First-principles data

Crystal & Symmetry & Functional & Average volume per atom [A^3/atom] & experiment \\
\hline
calcium chromite & Pmmn & r2SCAN+U & 12 & volume = 11.79 Å³/atom (diffraction) \\
BaAg & Cmcm & r²SCAN & 36 & BaAg (Pnma): volume = 35.86 Å³/atom (diffraction) \\
YNi$_3$Cu$_2$ & P6/mmm & r²SCAN & 14 & - \\
Li$_3$AmAs$_2$ & P$\bar{3}$m1 & r²SCAN & 18 & - \\
ScNi$_2$Ge & P6$_3$/mmc & r²SCAN & 14 & - \\
vanadium(IV) oxyfluoride & Cc & r2SCAN+U & 13 & - \\
Ta$_3$Nb$_6$W & P2$_1$/m & r²SCAN & 18 & - \\
K$_2$Tl(HF$_2$)F$_4$ & P$\bar{1}$ & r²SCAN & 15 & - \\